Computed values

formula & space group & system & experiment & functional & result \\
\hline
tungsten & No. 225 & - & W (Im-3m): volume = 15.85 Å³/atom (298 K, diffraction) & PBE & volume 16.5 Å³/atom \\
GeSi5N8 & No. 82 & (001) biaxial strain, ε∥ = +1.6%, ε⊥ = 0 & - & SevenNet-l3i5 (machine-learned potential) & energy relative to the unstrained cell 8.372 meV/atom; mean in-plane stress, positive in tension 8.073 GPa \\
TiWO5 & No. 6 & at 2.5 gigapascals & - & r2SCAN & lattice constant a 6.120 Å; lattice constant b 3.697 Å; lattice constant c 7.284 Å; density 6.287 g/cm³; mean distance to the nearest neighbour 1.855 Å; shortest distance from Ti to its first shell of neighbours 1.854 Å \\
HfZrS4 & No. 164 & - & - & MACE-MPA-0+D3(BJ) (machine-learned potential) & volume 21.8 Å³/atom \\